1. LaAlTe3 in P3m1: PBE+D3(BJ) lattice constant a 4.375 Å, lattice constant c 10.48 Å, density 5.246 g/cm³, mean distance to the nearest neighbour 2.814 Å
2. WO3 in Pm-3m: GW (G0W0@PBE) calculated band gap 0.88 eV [lab value: WO3 (phase not stated): band gap 2.6 eV (direct)]
3. In2GaAlS6 in R3: MACE-MPA-0 (machine-learned potential) (remark: without LO-TO splitting) highest zone-center phonon 331 cm-1
4. Cd3SSe2 in P-3m1: PBE (remark: doubtful) density of states within about 0.2 eV of the Fermi level 0.136 states/eV per atom
5. Na3Li3Sb2 in P3m1: PBE electron effective mass 0.12 m_e
6. Al2GaP2As in Cm: GFN1-xTB (tight binding) elastic Debye temperature 388.8 K
7. ordered Mg0.25Zn0.75O in Cm, (100)-plane biaxial strain: +2.4%: HSE06@PBE calculated band gap 3.07 eV [lab value: Mg0.25Zn0.75O (alloy, wurtzite, P63mc): band gap 3.8 eV (film, 300 K, optical absorption)]
8. Sr2GaMnO5F in Pmmm: PBE (remark: not the ground state) largest spin moment on one atom 2.575 μB
9. cubic BaF2 in Fm-3m, -2% biaxial strain in the (110) plane: PBE volume 20.2 Å³/atom [lab value: unstrained BaF2 (Fm-3m): volume 19.86 Å³/atom (diffraction)]
10. ilmenite cadmium metastannate, under 3 GPa pressure: HSE06@PBE calculated smallest direct gap 2.920 eV [lab value: CdSnO3 (ilmenite, R-3) at ambient pressure: band gap 3.07 eV]
11. ZrS (zirconium monosulfide) in P4/nmm: LDA density of states within about 0.2 eV of the Fermi level 0.651 states/eV per atom
12. Ba3Sr3Pb2S2 in P-4m2: PBE formation energy -1.03 eV/atom
13. Mg2ZnO3 in P-3m1: r²SCAN electron effective mass 0.38 m_e
14. InGa3Al2Sb6 in Cm, -2.4% uniaxial strain along [010]: PBEsol lattice constant a 22.93 Å, lattice constant b 4.281 Å, lattice constant c 7.651 Å, density 5.214 g/cm³, mean distance to the nearest neighbour 2.653 Å, shortest distance from Sb to its first shell of neighbours 2.620 Å
15. ordered SnSe1.5Te0.5 in P-3m1: r2SCAN+D3(BJ) calculated band gap 0.00 eV
16. PbNiCl4 in C2/m: rev-vdW-DF2 largest spin moment on one atom 1.441 μB
17. Cs2Sn2Br3I3 in Pmmm, (001)-plane biaxial strain: +1.5%: HSE06@PBE calculated smallest direct gap 1.078 eV [lab value: unstrained Cs2Sn2Br3I3 (alloy, Pm-3m): band gap 1.56 eV (diffuse reflectance)]
18. AgBiTa2O7 in P4/mmm: PBE calculated band gap 1.69 eV
19. Sb2Te in P4/nmm: PBE+D3(BJ) density 7.383 g/cm³, mean distance to the nearest neighbour 3.066 Å, lattice constant a 3.722 Å, mean distance from the Te site to its 4 nearest neighbours 3.064 Å
20. TaMoSe4 in P-6m2: PBE+D3(BJ) volume 20.5 Å³/atom
21. MnCrF4 in Cmmm: PET-OMat-S (machine-learned potential) lowest optical phonon at the zone centre (negative if imaginary) -253.9 cm⁻¹
22. NiCu2Zn in P4/mmm, under uniaxial strain of -0.8% in the [110] direction: optB88-vdW density of states within about 0.2 eV of the Fermi level 0.283 states/eV per atom, mean Fermi velocity 6.291 10⁵ m/s
23. SrO2 (strontium peroxide) in I4/mmm: LDA volume 13.2 Å³/atom [lab value: volume 13.76 Å³/atom (diffraction)]
24. HgCd3S2Se2 in P3m1, (0001)-plane biaxial strain: +2%: r²SCAN lattice constant a 4.348 Å, lattice constant c 13.64 Å, density 5.651 g/cm³, mean distance to the nearest neighbour 2.608 Å, shortest distance from Se to its first shell of neighbours 2.654 Å, longest distance from Se to its first shell of neighbours 2.674 Å
25. GePb2C2Sn in P3m1: PET-OMat-S (machine-learned potential) (remark: doubtful: it includes the strain energy of another functional's geometry) formation energy 1.02 eV/atom
26. α-germanium monoselenide in Pnma: rev-vdW-DF2 volume 23.4 Å³/atom [lab value: volume 22.91 Å³/atom (diffraction)]
27. wurtzite zinc sulphide, biaxially strained by +1.5% in the (10-10) plane, cell otherwise fixed: PBEsol (remark: without LO-TO splitting) highest zone-center phonon 321 cm-1 [lab value: unstrained ZnS (F-43m): highest zone-centre phonon 276.9 cm⁻¹ (inelastic neutron scattering at room temperature)]
28. TiO in Fm-3m: HSE06 calculated band gap 0.00 eV
29. CdZn2O3 in Imm2: optB86b-vdW calculated band gap 0.18 eV
30. ZnSb2 in Pa-3: MACE-MPA-0 (machine-learned potential) (remark: without LO-TO splitting) highest zone-center phonon 153 cm-1
31. MnFe5Ni6 in P4/mmm, (001)-plane biaxial strain: -1%: PBEsol lattice constant a 2.435 Å, lattice constant c 21.46 Å, density 8.961 g/cm³, mean distance to the nearest neighbour 2.435 Å, shortest distance from Mn to its first shell of neighbours 2.435 Å, longest distance from Mn to its first shell of neighbours 2.466 Å
32. LaYPt4Si4 in P4mm: PBE formation energy -1.08 eV/atom